formula & symmetry & case & functional & remark & result & experimental value \\
\hline
hexagonal S2ScTl & P63/mmc & - & optB88-vdW & doubtful & CBM effective mass 1.31 m_0 & - \\
rhombohedral CoNi2Ru2Si10 & R3m & P = 12 GPa & PBEsol & - & volume per atom 12.8 Å^3/atom & - \\
orthorhombic CoGa4Th & Cmcm & -4.5% axial strain along [001] at fixed cross-section & PBEsol & - & DOS near E_F (about ±0.4 eV) 0.406 states/eV per atom; strain energy 20.65 meV per atom; uniaxial stress σ (positive in tension) -9.120 GPa & - \\
orthorhombic FeH2Zr & Cmcm & - & MACE-MPA-0 (machine-learned potential) & - & formation energy -0.27 eV atom⁻¹ & - \\
rhombohedral BiFeO3 & R3c & -0.5% uniaxial strain along [11-20] & PBE & not the ground state & average transverse strain 0.178 % & - \\
NaTlSe2 & I-4m2 & - & r²SCAN+D4 & - & DOS near E_F (about ±0.2 eV) 0.364 states/eV per atom & - \\
monoclinic Au2Bi3Ga2Sb & Pm & - & MACE-MPA-0 (machine-learned potential) & - & formation energy 0.00 eV atom⁻¹ & - \\
CrFeGa2 & P4/mmm & +2.4% uniaxial strain along [110], other dimensions held & PBE & - & net magnetic moment μ 0.00 μB/atom & - \\
In2Te2S & - & sheet & HSEsol & doubtful: this k-mesh is coarse for a metal & work function φ 5.60 eV & - \\
MgCdTe2 & R3m & -3% biaxial strain in the (0001) plane & HSE06@PBE & - & theoretical minimum vertical band gap 2.110 eV & - \\
cubic AlBFe3 & Pm-3m & same cell size and shape as Ti3AlB & PBE & - & net magnetic moment μ 1.39 μB/atom & - \\
monoclinic C5GeSi2 & Cm & -2% uniaxial deformation along [100] & MACE-MPA-0 (machine-learned potential) & - & strain energy 5.646 meV per atom; uniaxial stress σ (positive in tension) -9.411 GPa & - \\
monoclinic GeN4SiZn2 & P21 & applied [001]–[010] shear of +4.5% & GLLB-SC & - & theoretical band gap E_g 4.13 eV & - \\
monoclinic Ge2S3SeSn2 & Pm & P = 6 GPa & PBE & - & theoretical band gap E_g 0.00 eV & - \\
rhombohedral Mg6Se7Zn & R-3m & - & PBE & - & volume per atom 20.7 Å^3/atom & - \\
CuGaI4 & P2/m & - & PET-OMAD-S+D3(BJ) (machine-learned potential) & - & volume per atom 27.6 Å^3/atom & CuGaI4 (I-4): volume = 35.91 Å³/atom (diffraction) \\